Calculated properties

* Pd6MnO8 (Fm-3m): PBE density 7.588 g/cm^3, nearest-neighbor distance averaged over all atoms 2.098 Å, unit-cell edge length a 8.959 Å, average of the 6 shortest interatomic distances from the Pd site 2.253 Å
* LiNbO3 (P4mm): PBE density 3.817 g/cm^3, nearest-neighbor distance averaged over all atoms 1.929 Å, unit-cell edge length a 3.921 Å, unit cell dimension c 4.184 Å, average of the 12 shortest interatomic distances from the Li site 2.710 Å [experiment: LiNbO3 (R3c): density = 4700 kg/m³ (single crystal, trigonal 3m)]
* YScGa4N6 (Cm, #8): PBE density 5.245 g/cm^3, nearest-neighbor distance averaged over all atoms 2.004 Å, unit-cell edge length a 5.861 Å, b lattice parameter 10.18 Å, unit cell dimension c 5.272 Å, conventional-cell β 90.14 deg
* Ga3Sb3Se4Te5 (Cm): PBE+D3(BJ) density 6.361 g/cm^3, nearest-neighbor distance averaged over all atoms 2.735 Å, unit-cell edge length a 19.31 Å, b lattice parameter 4.003 Å, unit cell dimension c 13.23 Å, conventional-cell β 128.7 deg
* SnGeS2 (Pmc21): rVV10 density 4.414 g/cm^3, nearest-neighbor distance averaged over all atoms 2.524 Å, unit-cell edge length a 3.892 Å, b lattice parameter 4.442 Å, unit cell dimension c 11.12 Å, average of the 3 shortest interatomic distances from the S site 2.600 Å
* La2ScGaO6 (P4/mmm, #123): PBEsol density 6.580 g/cm^3, nearest-neighbor distance averaged over all atoms 2.107 Å, unit-cell edge length a 3.971 Å, unit cell dimension c 7.818 Å, average of the 6 shortest interatomic distances from the Ga site 1.950 Å
* Ga3AlSb4 (P3m1): PBEsol density 5.222 g/cm^3, nearest-neighbor distance averaged over all atoms 2.650 Å, unit-cell edge length a 4.320 Å, unit cell dimension c 14.23 Å, average of the 4 shortest interatomic distances from the Sb site 2.653 Å
* Ag3SbO3 (R3c, #161): PBEsol density 8.117 g/cm^3, nearest-neighbor distance averaged over all atoms 2.077 Å, unit-cell edge length a 8.038 Å, unit cell dimension c 10.82 Å, average of the 3 shortest interatomic distances from the Sb site 1.967 Å
* PbSc2ZrO6 (R32, #155): r2SCAN density 6.232 g/cm^3, nearest-neighbor distance averaged over all atoms 2.058 Å, unit-cell edge length a 5.672 Å, unit cell dimension c 13.90 Å, average of the 6 shortest interatomic distances from the Sc site 2.111 Å
* RbBrF6 (R-3): PBEsol density 3.558 g/cm^3, nearest-neighbor distance averaged over all atoms 2.023 Å, unit-cell edge length a 7.708 Å, unit cell dimension c 7.602 Å, average of the 12 shortest interatomic distances from the Rb site 3.036 Å [experiment: a = 7.576, c = 7.568 Å (K[AsF6] type, single crystal, 100 K, single-crystal XRD)]
* LuInO3 (Pnma): PBE density 8.751 g/cm^3, nearest-neighbor distance averaged over all atoms 2.138 Å, unit-cell edge length a 5.710 Å, b lattice parameter 8.302 Å, unit cell dimension c 5.408 Å, shortest distance between indium and a neighbouring atom 2.130 Å [experiment: LuInO3 (P63cm): density = 8.3 g/cm³]
* Pb3SiO (Pm-3m, #221): PBE density 8.862 g/cm^3, nearest-neighbor distance averaged over all atoms 2.705 Å, unit-cell edge length a 4.996 Å, average of the 2 shortest interatomic distances from the Pb site 2.498 Å
* ordered Ba0.5Sr0.5GeS3 (P-6m2, #187): PBEsol density 4.192 g/cm^3, nearest-neighbor distance averaged over all atoms 2.575 Å, unit-cell edge length a 6.608 Å, unit cell dimension c 5.892 Å, average of the 6 shortest interatomic distances from the Ge site 2.393 Å
* HfNb2Si6 (C222, #21): r2SCAN density 6.559 g/cm^3, nearest-neighbor distance averaged over all atoms 2.592 Å, unit-cell edge length a 4.856 Å, b lattice parameter 8.354 Å, unit cell dimension c 6.650 Å, average of the 10 shortest interatomic distances from the Nb site 2.727 Å
* FeB2N3 (R32, #155), ↑↓↑↓ spin stacking of (10-10) planes: PBEsol density 3.793 g/cm^3, nearest-neighbor distance averaged over all atoms 1.509 Å
* YPdZnAl (F-43m): PBE density 6.529 g/cm^3, nearest-neighbor distance averaged over all atoms 2.875 Å, unit-cell edge length a 6.640 Å, average of the 8 shortest interatomic distances from the Y site 2.875 Å
* YZnNi4 (Cmmm, #65): PBEsol density 7.962 g/cm^3, nearest-neighbor distance averaged over all atoms 2.467 Å, unit-cell edge length a 4.850 Å, b lattice parameter 8.448 Å, unit cell dimension c 3.961 Å, average of the 8 shortest interatomic distances from the Zn site 2.455 Å
* HfTa (P-3m1): r2SCAN density 14.79 g/cm^3, nearest-neighbor distance averaged over all atoms 3.027 Å, unit-cell edge length a 3.027 Å, unit cell dimension c 10.17 Å, average of the 12 shortest interatomic distances from the Hf site 3.071 Å
* Pt3Ni4 (C2/m, #12), ↑↓↑↓ spin stacking of (010) planes: PBE density 14.87 g/cm^3, nearest-neighbor distance averaged over all atoms 2.530 Å
* Pt3Si3BC (Amm2, #38): PBE density 7.853 g/cm^3, nearest-neighbor distance averaged over all atoms 2.115 Å, unit-cell edge length a 2.733 Å, b lattice parameter 6.786 Å, unit cell dimension c 15.79 Å, mean first-shell distance ⟨R⟩ for the Si site 2.822 Å
* NaCuInGaO4 (P3m1, #156): PBE density 5.131 g/cm^3, nearest-neighbor distance averaged over all atoms 2.018 Å, unit-cell edge length a 3.200 Å, unit cell dimension c 12.23 Å, average of the 2 shortest interatomic distances from the Na site 2.126 Å
* ordered GaSb0.75As0.25 (P-43m, #215): r2SCAN density 5.469 g/cm^3, nearest-neighbor distance averaged over all atoms 2.561 Å, unit-cell edge length a 6.021 Å, average of the 4 shortest interatomic distances from the As site 2.514 Å
* cubic lanthanum sesquioxide (Ia-3, #206): PBE density 5.808 g/cm^3, nearest-neighbor distance averaged over all atoms 2.432 Å, unit-cell edge length a 11.42 Å, average of the 6 shortest interatomic distances from the La site 2.456 Å [experiment: density = 5.898 g/cm³ (cubic), a = 11.37 Å (cubic C-type (bixbyite))]
* WNbS4 (P-6m2, #187): r2SCAN+D3(BJ) density 6.008 g/cm^3, nearest-neighbor distance averaged over all atoms 2.436 Å, unit-cell edge length a 3.248 Å, unit cell dimension c 12.25 Å, average of the 6 shortest interatomic distances from the Nb site 2.452 Å
* cubic CsSnBr3 (Pm-3m): PBE density 3.952 g/cm^3, nearest-neighbor distance averaged over all atoms 3.200 Å, unit-cell edge length a 5.910 Å, average of the 6 shortest interatomic distances from the Sn site 2.955 Å [experiment: a = 5.803 Å (cubic perovskite, 300 K, powder XRD)]
* In4N3As (Pmm2, #25): PBE density 6.367 g/cm^3, nearest-neighbor distance averaged over all atoms 2.258 Å, unit-cell edge length a 3.709 Å, b lattice parameter 7.621 Å, unit cell dimension c 5.316 Å, mean first-shell distance ⟨R⟩ for the In site 2.224 Å
* ordered Hf0.25Ti0.75O2 (P-4m2, #115): PBE density 5.970 g/cm^3, nearest-neighbor distance averaged over all atoms 1.940 Å, unit-cell edge length a 3.449 Å, unit cell dimension c 10.52 Å, average of the 4 shortest interatomic distances from the Ti site 1.925 Å
* SnSi5C6 (P3m1, #156): PBE density 4.015 g/cm^3, nearest-neighbor distance averaged over all atoms 1.907 Å, unit-cell edge length a 3.176 Å, unit cell dimension c 15.68 Å, average of the 4 shortest interatomic distances from the Sn site 2.099 Å
* lithium chloride (P63mc, #186): PBEsol density 1.748 g/cm^3, nearest-neighbor distance averaged over all atoms 2.355 Å, unit-cell edge length a 3.883 Å, unit cell dimension c 6.169 Å, average of the 4 shortest interatomic distances from the Cl site 2.357 Å [experiment: LiCl (P63mc): a = 3.852, c = 6.118 Å (film, 223 K, powder X-ray diffraction); LiCl (rock-salt, Fm-3m): density = 2.07 g/cm³]
* purple plague (gold dialuminide), under uniaxial strain of -1.5% in the [001] direction: PBEsol density 7.742 g/cm^3, nearest-neighbor distance averaged over all atoms 2.595 Å, distance from gold to the closest atom in its first coordination shell 2.595 Å, distance from Au to its farthest first-shell neighbor 2.595 Å, avg. transverse strain εT 0.583 % [experiment: unstrained AuAl2 (fcc, Fm-3m): density = 7.71 g/cm³ (X-ray density from lattice constant)]
* V2CN (R-3m, #166): PBEsol density 6.147 g/cm^3, nearest-neighbor distance averaged over all atoms 2.032 Å, unit-cell edge length a 2.902 Å, unit cell dimension c 14.21 Å, average of the 6 shortest interatomic distances from the V site 2.053 Å
* GaY2BAs4 (Pm, #6): PBEsol density 5.319 g/cm^3, nearest-neighbor distance averaged over all atoms 2.368 Å, unit-cell edge length a 5.703 Å, b lattice parameter 3.817 Å, unit cell dimension c 8.004 Å, conventional-cell β 91.25 deg